First-principles data

Within r2SCAN+D3(BJ), HfNAt (Pmmn) is found to have a K0 of 44 GPa. Within SevenNet-l3i5 (machine-learned potential), PdV4 (Fmmm) (at 4 GPa) is found to have a cell volume per atom of 14 Å³/atom. Within rev-vdW-DF2, CuS2C2O6F6 (P-1) is found to have a formation energy of -1.4 eV per atom. Within SevenNet-0 (machine-learned potential), Bi3AlNi12 (P4/mmm) is found to have a formation energy of 0.0 eV per atom. SnAgCu4 (C2) was studied in TM (remark: doubtful: it includes the strain energy of another functional's geometry), where its formation energy equals 0.0 eV per atom. Within N12, CuAg3Br8 (R-3m) is found to have a formation energy of -0.1 eV per atom. Within OFR2, NiPdPtFe5 (Amm2) is found to have an electronic density of states near the Fermi level (within about 0.2 eV) of 0.764 states/eV per atom, a spin polarisation near the Fermi level of -57.59 % and a maximum spin magnetic moment on a single atom of 2.770 Bohr magnetons. TlMoO4 (Cmmm) was studied in LDA (remark: doubtful: it includes the strain energy of another functional's geometry), where its formation energy equals -1.6 eV per atom. ordered CoAl0.5In0.5O4 (P-1) (antiferromagnetic order between adjacent (010) planes) was studied in PBEsol, where its electronic density of states near the Fermi level (within about 0.4 eV) equals 0.688 states/eV per atom, its spin polarisation near the Fermi level equals 3.58 %, its maximum spin magnetic moment on a single atom equals 0.962 Bohr magnetons and its energy relative to the ferromagnetically initialized state equals 89.06 meV per Co atom. Within PBEsol, NiCu2Co2 (P-1) (P-1-type order, 61% pairs of dissimilar atoms) is found to have a cell volume per atom of 11 Å³/atom. MnCaO2 (P4/mmm) was studied in LDA (remark: not the ground state), where its cell volume per atom equals 11 Å³/atom. CsOsBr6 (R-3m) was studied in BLYP, where its theoretical energy gap equals 0.2 eV. Within r2SCAN, Sn8Pb (I4/mmm) is found to have a crystallographic density Dx of 7.679 g/cm^3, a ⟨dNN⟩ of 3.346 Å and an average distance from the Sn site to its 12 nearest neighbors of 3.396 Å. GaHf2N (R-3m) was studied in MACE-MPA-0 (machine-learned potential), where its K0 equals 143 GPa. NiRuDy (Imma) ((100) plane strained biaxially by -3.6%) was studied in BEEF-vdW, where its electronic density of states near the Fermi level (within about 0.2 eV) equals 1.856 states/eV per atom, its spin polarisation near the Fermi level equals -58.84 % and its maximum spin magnetic moment on a single atom equals 4.627 Bohr magnetons. InSiP (R3m) was studied in PBEsol, where its formation energy equals -0.1 eV per atom. Cd6S5Se (R3m) was studied in HSE06, where its theoretical energy gap equals 1.7 eV. As measured, unstrained InGaS3 (P61) has a band gap of 2.73 eV (imaging spectroscopic ellipsometry). InGaS3 (Cmc21) (-0.5% uniaxial strain along [001]) was studied in r2SCAN+D3(BJ), where its theoretical lowest direct bandgap equals 2.463 eV. SnMgSSe (P63mc) was studied in r2SCAN+rVV10, where its onset of the high-absorption region (α ≥ 10/μm) equals 2.462 eV, its optical reflectance for 589 nm light equals 28.65 %, its RI at 589 nm equals 3.296, its optical constant k at λ = 589 nm equals 0.152, its RI at 193 nm equals 1.883 and its optical constant k at λ = 193 nm equals 1.664. Within r2SCAN+D3(BJ), FeTeCl7 (P1) (at 8 GPa) is found to have a longest Cl bond length in the first coordination shell of 2.325 Å and a volume strain εV of -23.31 %. ordered LiBTe0.25S0.25Se1.5 (P1) was studied in PBEsol, where its formation energy equals -0.5 eV per atom. Ti2LaB2 (I4/mmm) was studied in WC+SOC, where its theoretical energy gap equals 0.0 eV. Within BEEF-vdW, AlB2-type CrB2 (P6/mmm) (+3% biaxial strain in the (0001) plane, other dimensions held) is found to have a magnetization M of 0.6 Bohr magnetons per atom. Within HSE06, CdZn5S4Te2 (R3) is found to have a theoretical lowest direct bandgap of 2.158 eV. CdMg2S2Te (Cmc21) ((001) plane strained biaxially by +3%) was studied in HSE06, where its longest Te bond length in the first coordination shell equals 2.871 Å and its out-of-plane strain normal to (001) equals -2.629 %. Cd3STe2 (Imm2) was studied in HSE06, where its theoretical energy gap equals 1.1 eV. Within PET-OMat-S (machine-learned potential), Pt5Cr (P4/mmm) ((001) plane strained biaxially by -0.5%) is found to have a cell volume per atom of 15 Å³/atom. Within PET-MAD-S 1.6+D3(BJ) (machine-learned potential), Zr2Sn3SSe9 (P3m1) (+3% uniaxial deformation along [11-20]) is found to have a total energy per atom referenced to zero strain of 6.730 meV atom⁻¹ and a tension-positive uniaxial stress of 2.744 GPa. Within PBEsol, Mo3Ta (Immm) (+1% uniaxial deformation along [001]) is found to have an electronic density of states near the Fermi level (within about 0.2 eV) of 0.469 states/eV per atom, an average Fermi velocity of 7.510 10⁵ m/s, a total energy per atom referenced to zero strain of 1.389 meV atom⁻¹ and a tension-positive uniaxial stress of 2.909 GPa. In2Fe5Cr (I4/mmm) was studied in PBEsol, where its magnetization M equals 1.3 Bohr magnetons per atom. Experiment gives unstrained ZnS (phase not stated) a hole mass of 0.58 m_e (300 K, zincblende and wurtzite not distinguished). Within N12, 8H-ZnS (P63mc) ((11-20) biaxial strain, ε∥ = +2.4%, ε⊥ = 0) is found to have a hole effective mass (harmonic mean over directions) of 0.485 m₀. Pd5NbSi (P4/mmm) was studied in PBEsol, where its K0 equals 206 GPa.